Simulation summary

At the PBE+U level, lead cobalt vanadium oxide (Pb2CoV2O8) in No. 11 shows a heat of formation of -1.97 eV/atom. According to PBE+U, lithium iron niobium oxide (Li2Fe3NbO8) in No. 9 has a largest on-site spin moment of 4.280 Bohr magnetons. At the GFN1-xTB (tight binding) level, hcp Ag in P63/mmc shows an energy relative to fcc of -1.82 meV atom⁻¹. According to GGA-PBEsol, Cs2Sn2Cl3Br3 in No. 99 has a heat of formation of -1.40 eV/atom. At the GGA-PBEsol level, In2Sb2S3Te3 in No. 8 shows a me* of 0.27 m0. According to PBE+D3(BJ), AlIn5As6 in Cm (-1% uniaxial strain along [010]) has an E(ε) − E(0) of 0.581 meV atom⁻¹ and a uniaxial stress σ (positive in tension) of -0.708 GPa. According to PBE0@PBE, magnesium cadmium selenide (MgCdSe2) in No. 160 (-0.5% biaxial strain parallel to (10-10)) has a calculated direct gap Eg,dir of 2.740 eV. According to rev-vdW-DF2, a sheet of ZnSiS3 has an electronic density of states at the Fermi level N(EF) of 0.228 states/eV per atom. According to GGA-PBEsol, rock-salt BaTe in Fm-3m has a static dielectric constant ε0 of 12.8. At the LAK level, lead tin niobium oxide (PbSnNb2O6) in No. 123 (+1.6% biaxial strain parallel to (100)) shows a N(E) within ~0.2 eV of EF of 0.425 states/eV per atom. At the HSE level, aluminum oxide (Al2O3) in No. 148 (uniaxial strain ε = +2% along [0001]) shows a calculated band gap Eg of 7.61 eV. Experiment gives unstrained Al2O3 (phase not stated) a band gap of 9.0 eV (approximate). At the RPBE level, TiSiC2 in P3m1 shows a V/N of 12.0 Å³ per atom. According to GGA-PBEsol, Ba2CeSnO6 in P4/mmm (remark: doubtful) has a hole effective mass mh* harmonically averaged over directions of 0.891 m0. According to GGA-PBEsol, NaH2AlCO5 in No. 74 (uniaxial strain ε = +2% along [001]) has a lattice constant a of 5.584 angstrom, a b-axis lattice constant of 6.652 angstrom, a unit-cell edge length c of 10.47 angstrom, a density of 2.458 g/cm3, a mean nearest-neighbor separation of 1.345 angstrom and a smallest first-neighbour distance of sodium of 2.401 angstrom. In the lab, NaH2AlCO5 (Imma) shows a = 5.585, b = 6.759, c = 10.425 Å (diffraction, on the paper's own axes). In the lab, unstrained NaH2AlCO5 (dawsonite, Imma) shows a density of 2.44 g/cm³ (specific gravity). At the DFT-LDA level, CdCl2 in R-3m shows a min. optical phonon freq. at Γ (imag. as negative) of 142.4 cm^-1. At the LDA (VWN) level, the Au-Ag-Sn compound Au3AgSn4 in No. 51 shows a N(E) within ~0.4 eV of EF of 0.369 states/eV per atom. At the GGA-PBE level, an ultrathin sheet of GaBCO (remark: doubtful) shows an ionization potential (IP) of 6.44 eV. According to PBE+U, SrFe2Si2O8 in No. 147 has a heat of formation of -2.72 eV/atom. At the DFT-LDA level, aluminum yttrium oxide (AlYO3) in No. 156 shows a hole effective mass mh* harmonically averaged over directions of 1.248 m0. According to GGA-PBEsol, indium gallium aluminum phosphide (In2GaAl2P5) in No. 8 (+0.75% biaxial strain parallel to (100)) has a lattice constant a of 13.17 angstrom, a b-axis lattice constant of 4.002 angstrom, a unit-cell edge length c of 9.820 angstrom, a density of 3.762 g/cm3, a mean nearest-neighbor separation of 2.404 angstrom and a smallest first-neighbour distance of indium of 2.522 angstrom. At the HSEsol level, lead titanium oxide (PbTiO3) in No. 38 shows a calculated direct gap Eg,dir of 3.651 eV. At the DFT-LDA level, Ag3CdNiSe4 in P-43m (remark: doubtful: it includes the strain energy of another functional's geometry) shows a heat of formation of 0.06 eV/atom. According to GGA-PBE, tantalum molybdenum nitride (TaMoN2) in No. 12 (-2.4% strain along the [010] axis, no transverse cell relaxation) has a N(E) within ~0.4 eV of EF of 0.378 states/eV per atom, an E(ε) − E(0) of 10.81 meV atom⁻¹ and a uniaxial stress σ (positive in tension) of -13.80 GPa. At the EAM (force field) level, Pd3Fe in R-3m shows a V/N of 14.0 Å³ per atom. At the PET-OMAD-S (machine-learned potential) level, the Ca-Mg-Bi compound CaMg2Bi2 in No. 164 (-0.5% biaxial strain parallel to (0001)) (remark: without LO-TO splitting) shows a highest phonon wavenumber at q = 0 (without LO–TO splitting) of 233 cm^-1. According to PET-OMAD-S (machine-learned potential), platinum cobalt nickel silicide (PtCoNi2Si4) in No. 6 has a V/N of 12.5 Å³ per atom. According to GGA-PBE, an ultrathin sheet of WSTe (remark: doubtful) has a conduction band minimum below the vacuum level of 3.06 eV. According to DFT-LDA, Li2PdH4 in I4/mmm has a me* of 0.33 m0. According to rigid-ion Morse (force field), barium calcium zirconium oxide (BaCaZr2O6) in No. 44 has a V/N of 14.0 Å³ per atom. According to GGA-PBEsol, 4H-BaMnO3 (-3% biaxial strain parallel to (11-20)) (remark: not the ground state) has a largest on-site spin moment of 2.327 Bohr magnetons and an avg. in-plane stress (+ = tension) of -9.681 GPa. Experimentally, BaMnO3 (P63cm) has an ordered moment of 1.31 μB (for Mn, at 1.7 K, by neutron diffraction, on a powder). According to GGA-PBEsol, o-HfO2 in No. 29 has a me* of 1.85 m0. At the PET-MAD-S 1.6 (machine-learned potential) level, the Tl-Ga-Bi compound TlGaBi2 in No. 123 (remark: doubtful: it relaxed to a cell whose proportions differ from the given one's by over 8%) shows a heat of formation of 0.12 eV/atom.